Ge3Si13 (Pm), -1.5% biaxial strain in the (001) plane | DFT-PBE | lattice constant a 6.663 angstrom | unit cell dimension b 3.850 angstrom | c-axis length 13.03 angstrom | density ρ 2.940 g/cm³ | ⟨dNN⟩ 2.361 angstrom | minimum first-shell distance around Ge 2.381 angstrom
B2 RhAl, at 5 GPa | DFT (r2SCAN) | volume per atom 13.1 Å³/atom
SnGe2SiO8 (Imm2, orthorhombic), at 4 GPa | DFT (r2SCAN) | conduction-band effective mass 0.29 m₀
Sn2SSe (Pmn21, orthorhombic), +1% biaxial strain in the (010) plane | DFT (LDA) | volume per atom 24.7 Å³/atom
PdWS2Se2 (P2/m, monoclinic) | rev-vdW-DF2 | ΔHf -0.32 eV/atom
RuFeS4 (P2/m) | DFT (LDA) (remark: doubtful) | hole conductivity effective mass (directional harmonic mean) 0.850 m₀
Lu4Ag2LiCuS8 (Cm, monoclinic) | DFT-PBEsol | lattice constant a 12.64 angstrom | unit cell dimension b 7.711 angstrom | c-axis length 9.205 angstrom | density ρ 6.319 g/cm³ | ⟨dNN⟩ 2.424 angstrom | lattice parameter β (conventional cell) 133.3 degrees
LiAlCr4S8 (lithium aluminum chromium sulfide) (F-43m, cubic) | MACE-MPA-0 (machine-learned potential) | min. optical phonon freq. at Γ (imag. as negative) 112.7 cm-1
Ga4N3P (P-43m), on the lattice of Al4N3P | DFT (r2SCAN) | Poisson's ratio (Hill) 0.299 | speed of sound (longitudinal, polycrystalline) 7.394 km s⁻¹ | transverse sound velocity vt of the polycrystalline aggregate 3.955 km s⁻¹ | θD from the mean sound velocity 565.2 K
TaWCr2P4 (Amm2) | DFT (LDA) | near-Fermi-level density of states (DOS, window half-width ≈ 0.2 eV) 0.444 states/eV per atom
In3GaSe4 (indium gallium selenide) (P3m1, trigonal), +1% biaxial strain in the (11-20) plane | PBE+D3(BJ) | εzz (z normal to the (11-20) plane) -0.459 %
Al, at 9 GPa | DFT (LDA) | volume per atom 14.5 Å³/atom [experiment: Al (Fm-3m) at ambient pressure: volume = 16.41 Å³/atom (diffraction)]
TiCo (Pm-3m), +0.75% biaxial strain in the (001) plane | MEAM (force field) | energy difference ΔE with respect to the unstrained lattice 1.434 meV per atom | average in-plane stress (tensile positive) 2.463 GPa
WMoS2Se2 (Pm, monoclinic), -1.5% biaxial strain in the (001) plane, other dimensions held | DFT (r2SCAN) | hole conductivity effective mass (directional harmonic mean) 0.844 m₀
SiO2 (C2221, orthorhombic), +1% uniaxial strain along [001] | BKS (force field) | energy difference ΔE with respect to the unstrained lattice 0.380 meV per atom | uniaxial stress σ (positive in tension) 0.795 GPa
IF3 (Cmc21) | rev-vdW-DF2 | longest F bond length in the first coordination shell 2.266 angstrom